DFT results

C1 Si7 (R3)
functional: DFT-r2SCAN
remark: doubtful: the cells may differ in a second way, such as a distortion that only some of them made, so their differences needn't come from the stated change
D<sub>calc</sub>: 2.753 g/cc
mean nearest-neighbour distance: 2.102 Å
lattice parameter a: 8.816 Å
c-axis length: 5.607 Å
C-site bond length averaged over the 5 nearest neighbours: 2.246 Å

La4 Li1 S8 Y1 (I-4)
functional: DFT-r2SCAN
D<sub>calc</sub>: 4.660 g/cc
mean nearest-neighbour distance: 2.829 Å
lattice parameter a: 8.609 Å
c-axis length: 8.730 Å
average distance from La to its 8 nearest neighbors: 3.008 Å
average distance from Y to its 8 nearest neighbors: 2.929 Å

β-Y2Si2O7 (C2/m)
functional: DFT-r2SCAN
D<sub>calc</sub>: 4.004 g/cc
mean nearest-neighbour distance: 1.741 Å
lattice parameter a: 6.883 Å
b-axis length: 8.993 Å
c-axis length: 4.736 Å
conventional unit-cell parameter β: 101.8 deg
measured: density = 4.02 g/cm³ (β, theoretical (X-ray) density), a = 6.9, b = 8.98, c = 4.72 Å (on the paper's own axes)

Au2 Mg1 S4 (I4<sub>1</sub>/a)
functional: DFT-r2SCAN
D<sub>calc</sub>: 6.689 g/cc
mean nearest-neighbour distance: 2.395 Å
lattice parameter a: 6.708 Å
c-axis length: 12.06 Å
S-site bond length averaged over the 3 nearest neighbours: 2.459 Å

Ga5P3As2 (I-4m2)
functional: DFT-r2SCAN
D<sub>calc</sub>: 4.633 g/cc
mean nearest-neighbour distance: 2.386 Å
lattice parameter a: 3.914 Å
c-axis length: 27.67 Å
Ga-site bond length averaged over the 4 nearest neighbours: 2.397 Å

K1 Rb1 Se1 (F-43m)
functional: DFT-r2SCAN
D<sub>calc</sub>: 2.760 g/cc
mean nearest-neighbour distance: 3.413 Å
lattice parameter a: 7.883 Å
Se-site bond length averaged over the 8 nearest neighbours: 3.413 Å

Al1 Mg2 Nb1 O6 (I4/m)
functional: DFT-PBEsol
D<sub>calc</sub>: 4.275 g/cc
mean nearest-neighbour distance: 1.947 Å
lattice parameter a: 5.261 Å
c-axis length: 7.422 Å
Mg-site bond length averaged over the 12 nearest neighbours: 2.652 Å

fluorite-type AuIn<sub>2</sub>, -0.5% biaxial strain in the (110) plane
functional: DFT-r2SCAN
D<sub>calc</sub>: 9.992 g/cc
mean nearest-neighbour distance: 2.840 Å
shortest center-to-vertex distance in the In coordination polyhedron: 2.840 Å
longest In–neighbour distance in the first coordination sphere: 2.850 Å
lattice strain perpendicular to the (110) planes: 0.768 %
measured: unstrained AuIn2 (Fm-3m): density = 10.3 g/cm³

ordered HgSe<sub>0.8</sub>Te<sub>0.2</sub> (R-3m)
functional: DFT-r2SCAN
D<sub>calc</sub>: 9.790 g/cc
mean nearest-neighbour distance: 2.876 Å
lattice parameter a: 4.094 Å
c-axis length: 50.70 Å
Hg-site bond length averaged over the 6 nearest neighbours: 2.907 Å

ordered K<sub>0.5</sub>Na<sub>0.5</sub>NbO<sub>3</sub> (R3m)
functional: DFT-r2SCAN
D<sub>calc</sub>: 4.486 g/cc
mean nearest-neighbour distance: 2.040 Å
lattice parameter a: 5.634 Å
c-axis length: 13.89 Å
average distance from K to its 12 nearest neighbors: 2.826 Å
average distance from Na to its 12 nearest neighbors: 2.836 Å
measured: K0.5Na0.5NbO3 (alloy, Amm2): density = 4.46 g/cm³ (hot-pressed, dense ceramic)

As4 Br4 S1 Se3 (Cm)
functional: HSE06+D3
D<sub>calc</sub>: 4.446 g/cc
mean nearest-neighbour distance: 2.473 Å
lattice parameter a: 12.78 Å
b-axis length: 7.618 Å
c-axis length: 9.294 Å
conventional unit-cell parameter β: 132.8 deg

As1 Bi1 Ga1 In1 (I2<sub>1</sub>2<sub>1</sub>2<sub>1</sub>)
functional: DFT-r2SCAN
D<sub>calc</sub>: 6.473 g/cc
mean nearest-neighbour distance: 2.611 Å
lattice parameter a: 6.213 Å
b-axis length: 6.216 Å
c-axis length: 12.45 Å
Bi-site bond length averaged over the 4 nearest neighbours: 2.785 Å

La1 Ni1 Sn1 (P6<sub>3</sub>/mmc)
functional: DFT-PBEsol
D<sub>calc</sub>: 7.655 g/cc
mean nearest-neighbour distance: 2.822 Å
lattice parameter a: 4.516 Å
c-axis length: 7.770 Å
Sn-site bond length averaged over the 3 nearest neighbours: 2.607 Å

Ag1 O1 Se1 Y1 (P4/nmm)
functional: DFT-HSE06
D<sub>calc</sub>: 6.636 g/cc
mean nearest-neighbour distance: 2.511 Å
lattice parameter a: 3.947 Å
c-axis length: 9.370 Å
Y-site bond length averaged over the 4 nearest neighbours: 2.247 Å

HgAlSBr (Cm)
functional: DFT-PBEsol
D<sub>calc</sub>: 5.020 g/cc
mean nearest-neighbour distance: 2.579 Å
lattice parameter a: 6.265 Å
b-axis length: 3.618 Å
c-axis length: 10.07 Å
conventional unit-cell parameter β: 100.3 deg

ordered BeCd<sub>0.5</sub>Zn<sub>0.5</sub>Te<sub>2</sub> (P3m1)
functional: DFT-HSE06
D<sub>calc</sub>: 5.422 g/cc
mean nearest-neighbour distance: 2.541 Å
lattice parameter a: 4.206 Å
c-axis length: 14.12 Å
Cd-site bond length averaged over the 4 nearest neighbours: 2.765 Å

MgZn5SSe5 (Cm)
functional: DFT-HSE06
D<sub>calc</sub>: 4.836 g/cc
mean nearest-neighbour distance: 2.413 Å
lattice parameter a: 7.100 Å
b-axis length: 11.48 Å
c-axis length: 6.572 Å
conventional unit-cell parameter β: 94.29 deg

ordered In<sub>0.4</sub>Ga<sub>0.6</sub>P<sub>0.8</sub>As<sub>0.2</sub> (Imm2)
functional: DFT-r2SCAN
D<sub>calc</sub>: 4.645 g/cc
mean nearest-neighbour distance: 2.410 Å
lattice parameter a: 4.005 Å
b-axis length: 20.01 Å
c-axis length: 5.688 Å
average distance from Ga to its 4 nearest neighbors: 2.394 Å

Mg2Zn3S4Se (R3m)
functional: DFT-HSE06
D<sub>calc</sub>: 3.460 g/cc
mean nearest-neighbour distance: 2.378 Å
lattice parameter a: 3.942 Å
c-axis length: 48.36 Å
Zn-site bond length averaged over the 4 nearest neighbours: 2.395 Å

Pt3 W1 (I4/mmm)
functional: DFT-r2SCAN
D<sub>calc</sub>: 21.02 g/cc
mean nearest-neighbour distance: 2.749 Å
lattice parameter a: 3.888 Å
c-axis length: 8.038 Å
W-site bond length averaged over the 12 nearest neighbours: 2.781 Å

Ag1 Cu6 Pt1 (P4/mmm)
functional: DFT-r2SCAN
D<sub>calc</sub>: 11.18 g/cc
mean nearest-neighbour distance: 2.602 Å
lattice parameter a: 3.716 Å
c-axis length: 7.365 Å
Ag-site bond length averaged over the 12 nearest neighbours: 2.634 Å

Ga1 Mn1 Rh2 (Fm-3m), -0.75% uniaxial strain along [001]
functional: DFT-r2SCAN
D<sub>calc</sub>: 10.08 g/cc
mean nearest-neighbour distance: 2.605 Å
shortest center-to-vertex distance in the Mn coordination polyhedron: 2.605 Å
longest Mn–neighbour distance in the first coordination sphere: 2.605 Å
mean lateral strain ε<sub>lat</sub>: 0.259 %

Au1 Ba2 Lu1 O6 (Fm-3m)
functional: DFT-r2SCAN
D<sub>calc</sub>: 8.562 g/cc
mean nearest-neighbour distance: 2.206 Å
lattice parameter a: 8.321 Å
Lu-site bond length averaged over the 6 nearest neighbours: 2.159 Å

Be1 S2 Zn1 (Pmn2<sub>1</sub>)
functional: DFT-r2SCAN
D<sub>calc</sub>: 3.411 g/cc
mean nearest-neighbour distance: 2.156 Å
lattice parameter a: 3.614 Å
b-axis length: 7.279 Å
c-axis length: 5.126 Å
minimum Zn–neighbor distance d<sub>min</sub>: 2.303 Å